- ordered GaSe₀.₂₅S₀.₇₅ in P3m1, (0001) in-plane biaxial strain of -1.6%: PET-MAD-S 1.6+D3(BJ) (machine-learned potential) energy relative to the unstrained cell 5.211 meV/atom, mean in-plane stress, positive in tension -2.456 GPa
- ordered Zr₀.₂₅Ti₀.₇₅N in Pm3̄m, uniaxial strain ∥ [001]: -1%: LDA (VWN) density of states within about 0.2 eV of the Fermi level 0.412 states/eV per atom
- Sn₂HfS₆ in P3̄m1: GGA-PBEsol hole mass (harmonic mean over directions) 0.960 m_e
- cubic rubidium selenide: GW (G₀W₀@LDA) calculated band gap 3.10 eV
- ordered Sc₀.₇₅Al₀.₂₅N in P2₁/m: mBJ (remark: doubtful) mean electron mass 0.40 m_e
- ReMoS₂Te₂ in P3m1, (0001) in-plane biaxial strain of +0.8%: PBE+D3(BJ) volume 20.1 Å³/atom
- CaSnO₂, two-dimensional crystal: GGA-PBE mean distance to the nearest neighbour 2.166 Å, height between the outermost atoms 2.043 Å, lattice constant a 4.418 Å, lattice constant b 7.330 Å, mean distance from the Ca site to its 4 nearest neighbours 2.270 Å
- ordered Sn₀.₇₅Si₀.₂₅ in P4̄m2, (100) in-plane biaxial strain of -4.5%: PBE+SOC volume 30.7 Å³/atom
- Y3LuO6 in Cm: MACE-MPA-0 (machine-learned potential) energy of formation -3.67 eV/atom
- rock-salt barium telluride, uniaxial strain ∥ [001]: +1.2%: GGA-PBEsol lowest optical phonon at the zone centre (negative if imaginary) 86.39 cm⁻¹, mean electronic relative permittivity 6.264, long-wavelength refractive index (mean over directions) 2.503; vs experimental value: unstrained BaTe (Fm-3m): refractive index = 2.44 (at 589 nm); unstrained BaTe (rock-salt, Fm-3m): electronic permittivity = 5.3
- GaAlO₃ in R32, R32 configuration, 12% heteroatomic pairs: GGA-PBEsol volume 9.1 Å³/atom
- magnesium sulphide in F4̄3m: r²SCAN bulk modulus 60 GPa; vs experimental value: MgS (Fm-3m): bulk modulus = 78.9 GPa (powder, high-pressure equation of state)
- SiSn in Fm-3m: MS2 (remark: doubtful: it includes the strain energy of another functional's geometry) energy of formation 0.43 eV/atom
- NaLiTa2O6 in R3: HSE06@PBE calculated smallest direct gap 5.198 eV
- YScInN₃ in Pm: GGA-PBE calculated smallest direct gap 1.310 eV
- zirconium monochloride in R3̄m: optB88-vdW (remark: doubtful) density of states within about 0.2 eV of the Fermi level 0.207 states/eV per atom